Calculated properties

Task: estimate the r²SCAN+rVV10 result for F8GeTh (space group P4/nbm).
Answer: volume 14.2 Å³/atom

Task: estimate the HSE06+D3 result for bismuth triiodide (BiI3) (space group P-31m).
Answer: volume 40.3 Å³/atom
As measured, BiI3 (R-3) has a volume of 42.23 Å³/atom (diffraction).

Task: estimate the r²SCAN result for AcS2Y (space group R-3m).
Answer: volume 24.6 Å³/atom

Q: What does r²SCAN give for Al2O15Re2V2 (space group R-3m)?
A: The volume is 16.1 Å³/atom.

Task: estimate the r²SCAN result for CaPd2Pr2 (space group C2/m).
Answer: volume 27.2 Å³/atom

Q: What does r²SCAN give for AcNRh (space group P4/mmm)?
A: The volume is 19.6 Å³/atom.

Task: estimate the r²SCAN result for NbO7Tb3 (space group Cmcm).
Answer: volume 13.2 Å³/atom

Task: estimate the HSE06+D3 result for MoNb2O13Se2 (space group C2).
Answer: volume 14.0 Å³/atom

Q: What does r²SCAN give for orthorhombic perovskite lanthanum scandate?
A: The volume is 13.3 Å³/atom.
In experiments on it, the volume is 13.31 Å³/atom (diffraction).

Q: What does r²SCAN give for Ca5Pd2Sn (space group I4/mcm)?
A: The volume is 28.0 Å³/atom.

Task: estimate the r²SCAN result for AsNaPt (space group I4_1md).
Answer: volume 21.2 Å³/atom

Q: What does r²SCAN give for Al6Cr (space group Cmcm)?
A: The volume is 15.7 Å³/atom.